Simulation summary

With PBE, we obtain for BeZn3Te4 in Cm, monoclinic (+2% strain applied along the [001] axis) an a-axis length of 14.86 angstrom, a b lattice parameter of 8.506 angstrom, a length of lattice vector c of 7.555 angstrom, a theoretical density of 5.312 g cm⁻³, an average nearest-neighbor distance of 2.566 angstrom and a minimum first-shell distance around Zn of 2.653 angstrom.
With r2SCAN, we obtain for Ag3In3Sn2 in Pmm2, orthorhombic (at 2 GPa) an a-axis length of 4.477 angstrom, a b lattice parameter of 6.202 angstrom, a length of lattice vector c of 6.490 angstrom, a theoretical density of 8.343 g cm⁻³, an average nearest-neighbor distance of 2.893 angstrom and a minimum first-shell distance around Ag of 2.801 angstrom.
With r2SCAN, we obtain for SiSn in I-4m2 (at 2 GPa) an a-axis length of 5.280 angstrom, a length of lattice vector c of 3.013 angstrom, a theoretical density of 5.805 g cm⁻³, an average nearest-neighbor distance of 2.745 angstrom, a minimum first-shell distance around Si of 2.745 angstrom and a distance from Si to its farthest first-shell neighbor of 3.013 angstrom.
Calculations on Pb2ZrTiO6 in Amm2 with PBE yield an a-axis length of 8.011 angstrom, a b lattice parameter of 5.851 angstrom, a length of lattice vector c of 6.058 angstrom, a theoretical density of 7.597 g cm⁻³ and an average nearest-neighbor distance of 2.026 angstrom.
When NaLiV2O6 (C2/c) is measured, a = 10.187, b = 9.074, c = 5.84 Å (on the paper's own axes). Calculations on NaLiV2O6 in C2/c, monoclinic with PBE+U yield an a-axis length of 10.34 angstrom, a b lattice parameter of 10.24 angstrom, a length of lattice vector c of 5.881 angstrom and an interaxial angle β in the conventional cell of 112.4 degrees.
With PBEsol, we obtain for a sheet of BiSb3Se6 an a-axis length of 4.025 angstrom, a b lattice parameter of 6.982 angstrom, an average nearest-neighbor distance of 2.805 angstrom and a distance between the outermost atomic planes of 6.900 angstrom.
Calculations on CuAu-ordered InGaSb2 in P-4m2, tetragonal with r2SCAN yield an a-axis length of 4.485 angstrom, a length of lattice vector c of 6.366 angstrom, a theoretical density of 5.551 g cm⁻³ and an average nearest-neighbor distance of 2.720 angstrom.
With PBE, we obtain for Ti2AgCu in P4mm (+1.5% biaxial strain in the (001) plane) an a-axis length of 3.243 angstrom, a length of lattice vector c of 6.087 angstrom, a theoretical density of 6.929 g cm⁻³, an average nearest-neighbor distance of 2.715 angstrom, a minimum first-shell distance around Ti of 2.662 angstrom and a distance from Ti to its farthest first-shell neighbor of 3.243 angstrom.